Simulation summary

At the HSE06 level, ZnHf4Mg in P4/mmm, tetragonal shows a volume of 21.3 Å³ per atom.
As measured, TiPbO3 (P4mm) has a volume of 12.62 Å³/atom (298 K, diffraction). At the LDA level, tetragonal TiPbO3 in P4mm, tetragonal (remark: doubtful: it relaxed to a cell whose proportions differ from the given one's by over 8%) shows a volume of 11.9 Å³ per atom.